Simulation summary

O6Sr3W [R-3, No. 148] | DFT (r2SCAN) | formation energy -3.0 eV/atom
Cs2KCdCl5 [Ima2] | r2SCAN+rVV10 | formation energy -2.0 eV/atom
CsZr2N3 [I4/mmm] | DFT (r2SCAN) | formation energy -1.4 eV/atom
LiMg2Pt [Fm-3m] | DFT-PBE | formation energy -0.6 eV/atom
RbMo2F7 [Fm-3m] | r2SCAN+U | formation energy -2.6 eV/atom
ClF5Mo2 [I-4m2, No. 119] | r2SCAN+U | formation energy -2.5 eV/atom
DyPdSn [P-62m, No. 189] | DFT-PBE | formation energy -0.9 eV/atom
IrKLi6O6 [R-3m, No. 166] | DFT (r2SCAN) | formation energy -1.8 eV/atom
Br4KNOs [P4/nmm, No. 129] | DFT-PBE | formation energy -0.5 eV/atom
AgAlTe2 [I-42d, No. 122] | DFT-PBE | formation energy -0.4 eV/atom
CoH4LiMg2 [I-42m, No. 121] | DFT-PBE | formation energy -0.2 eV/atom
Y2Ti2O5S2 [I4/mmm] | DFT (r2SCAN) | formation energy -3.2 eV/atom
BLiO4Si [I-4, No. 82], NSP calculation | DFT (r2SCAN) | formation energy -2.8 eV/atom
OsTa [Pmma, No. 51] | DFT-PBE | formation energy -0.2 eV/atom
montroydite (HgO) | DFT (r2SCAN) | formation energy -0.4 eV/atom; vs experiment: formation enthalpy -91 kJ/mol (red, orthorhombic)
Ag2NaTaTe4 [P-42m, No. 111] | DFT (r2SCAN) | formation energy -0.4 eV/atom
Cs2O11V4 [C2/m, No. 12], NSP calculation | r2SCAN+U | formation energy -2.4 eV/atom
IrLiSc2 [Fm-3m, No. 225] | DFT-PBE | formation energy -0.7 eV/atom
K2RuSb2 [Ibam, No. 72] | DFT (r2SCAN) | formation energy -0.3 eV/atom
LiO6RhV2 [Pnnm, No. 58] | DFT (r2SCAN) | formation energy -2.1 eV/atom
AgCs2F6Sb [P4/nmm, No. 129], NSP calculation | r2SCAN+rVV10 | formation energy -2.5 eV/atom
double perovskite CeCl6Cs2Na | DFT (r2SCAN) | formation energy -2.5 eV/atom; vs experiment: formation enthalpy -2389 kJ/mol (ideal cryolite (elpasolite), cubic, single crystal, 298 K, solution calorimetry with thermochemical cycle)
half-Heusler LuPtSb | hybrid DFT (HSE06) | formation energy -1.4 eV/atom
BaGe2Os2 [I4/mmm, No. 139] | DFT-PBE | formation energy -0.1 eV/atom
B6HfNbTi [P-6m2, No. 187] | DFT (r2SCAN) | formation energy -1.0 eV/atom
PdScY [Pnma, No. 62] | DFT (r2SCAN) | formation energy -0.7 eV/atom
Cs3O4P [P21/m, No. 11] | DFT (r2SCAN) | formation energy -2.3 eV/atom; vs experiment: Cs3O4P (Pnma): formation enthalpy -1909 kJ/mol, or -2.473 eV/atom (298 K)
DyMg7 [Cmcm, No. 63] | DFT-PBE | formation energy 0.0 eV/atom
Fe4O7Rb2 [P-31m, No. 162] | DFT (r2SCAN) | formation energy -1.7 eV/atom
K2Ni3Se4Zn [C2, No. 5] | r2SCAN+rVV10 | formation energy -0.7 eV/atom
AlCuY [P-62m, No. 189] | DFT (r2SCAN) | formation energy -0.5 eV/atom
BeFLiO4S [Cc, No. 9] | hybrid DFT (HSE06) | formation energy -2.2 eV/atom